Calculated properties

## Fe2TlS2 (I4/mmm)
DFT-PBEsol results
a-axis lattice constant: 3.632 angstrom
lattice constant c: 12.72 angstrom
crystallographic density Dx: 7.529 g/cm^3
average nearest-neighbour interatomic distance: 2.375 angstrom
shortest interatomic distance d_min: 2.151 angstrom
experimental value: a = 3.755, c = 13.35 Å (X-ray diffraction)

## UFeSi (Pnma), (010) surface, 7.7 Å film
DFT-HSE06 results
remark: doubtful: it includes the strain energy of another functional's geometry
surface energy per unit area: 1.57 J/m²

## Ta4V5WC5 (P3m1), Ta-site Zr (Zr_Ta) (site 2 of 4), x_Zr = 8.33%
r²SCAN+SOC results
DOS within ~0.4 eV of EF: 0.439 states/eV per atom

## GaAl5As4Sb2 (P3m1), neutral Sb-site vacancy (VSb) (site 1 of 2), 48-atom cell, chemical potentials of the pure elements
DFT (LDA) results
remark: doubtful: it includes the strain energy of another functional's geometry
ΔEf: 2.93 eV

## Mo4C3 (R3m)
DFT-r2SCAN results
a-axis lattice constant: 3.014 angstrom
lattice constant c: 29.92 angstrom

## CuBiO3, (001)-oriented film, ~13 Å thick, indexed on the ordered crystal's axes
HSEsol+SOC results
electron affinity χ: 4.62 eV

## Ti6FeCo3Zn2 (I4mm)
DFT-r2SCAN results
remark: doubtful
net magnetic moment μ: 0.24 Bohr magnetons per atom

## fluorite-type AuIn2, In-site Ru (RuIn), x_Ru = 6.25%
DFT-PBEsol results
DOS within ~0.4 eV of EF: 0.450 states/eV per atom

## SeO2 (Pmc21), Au substituting for Se (site 2 of 2), 1 in 8
GW (G₀W₀@r²SCAN) results
calculated largest energy gap near the Fermi level: 2.246 eV
calculated energy of the lowest unoccupied state relative to the highest occupied state: 2.246 eV

## BaSr (P-3m1), (10-10) surface, 3.7 Å film
DFT (LDA) results
remark: doubtful: it includes the strain energy of another functional's geometry
surface energy per unit area: 0.42 J/m²

## CuPbAsO4(001) surface (P-1), 15.0 Å thin film
DFT-HSE06 results
calculated Eg (direct): 2.855 eV

## chalcopyrite CuGaS2 (I-42d)
DFT-HSE06 results
calculated largest energy gap near the Fermi level: 2.150 eV
calculated energy of the lowest unoccupied state relative to the highest occupied state: 2.150 eV
experimental value: band gap 2.33 eV

## W2CoNi (C2/m)
DFT-PBEsol results
E_f: 0.26 eV atom⁻¹

## Cs4La4Bi4SeS (Cmmm)
DFT-PBEsol results
remark: doubtful: it relaxed to a cell whose proportions differ from the given one's by over 8%
calculated band gap: 0.00 eV

## CsCo2P2 (I4/mmm)
DFT-PBEsol results
V/N: 18.9 Å3/atom

## CaPtAl(010) surface (Pbcm), 7.5 Å thin film
DFT-r2SCAN results
calculated band gap: 0.00 eV

## BaCaPt(100) surface (P4/nmm), 7.1 Å thin film
optPBE-vdW results
remark: doubtful: it includes the strain energy of another functional's geometry
surface energy per unit area: 0.54 J/m²

## BaScAu(100) surface (P4/nmm), 7.2 Å thin film
rev-vdW-DF2 results
remark: doubtful: it includes the strain energy of another functional's geometry
surface energy per unit area: 0.84 J/m²

## CaZnSi (P63/mmc), Zn-site Cu (CuZn), substitution level 1/8
DFT-PBEsol results
energy of substitution: 0.05 eV

## PdAg5(100) surface (Cmmm), 4.0 Å thin film
DFT-r2SCAN results
surface energy per unit area: 1.14 J/m²

## InAlTe2S (Cm)
PBEsol+D3 results
remark: doubtful: it includes the strain energy of another functional's geometry
E_f: -0.45 eV atom⁻¹

## CuInAl4O8 (F-43m), neutral antisite Cu on the In sublattice (CuIn), 56 atoms/cell
WC results
total spin magnetic moment of the cell: 2 μ_B
maximum atom-resolved spin moment: 0.369 μ_B

## Ga7P2As5 (I-4m2)
DFT-r2SCAN results
a-axis lattice constant: 3.963 angstrom
lattice constant c: 39.22 angstrom

## Ir3PtGa4(110) surface (P4/mmm), 6.2 Å thin film
HISS results
work function: 4.94 eV

## Ru2Co (P-3m1)
DFT-r2SCAN results
remark: doubtful
E_f: 0.21 eV atom⁻¹

## V3B2 (P4/mbm)
DFT-PBEsol results
DOS within ~0.2 eV of EF: 0.363 states/eV per atom

## MoP2 (Cmc21), (100) surface, 7.8 Å film
r²SCAN+rVV10 results
surface energy per unit area: 2.71 J/m²

## InAu2Sb(11-20) surface (P-6m2), 6.5 Å thin film
sX-LDA results
calculated band gap: 0.00 eV

## M-type LuTaO4 (C2/c), Lu-site Ru (RuLu), substitution level 1/4
DFT-HSE06 results
a-axis lattice constant: 6.881 angstrom
b-axis lattice constant: 10.87 angstrom
lattice constant c: 4.959 angstrom
average distance from the impurity site to the 8 nearest atoms: 2.334 angstrom
change in cell volume per atom: -1.710 %

## SnBiSe3(010) surface (P21/m), 4.0 Å thin film
PET-OMat-S (machine-learned potential) results
surface energy per unit area: 0.21 J/m²

## BaPt4As6 (C2/c), Si substituting for As (site 1 of 3), 8.33% Si
DFT-HSE06 results
calculated largest energy gap near the Fermi level: 0.319 eV
calculated energy of the lowest unoccupied state relative to the highest occupied state: 0.000 eV

## BeCdSi2P4 (Ama2)
PET-OMat-S (machine-learned potential) results
bulk modulus: 73 GPa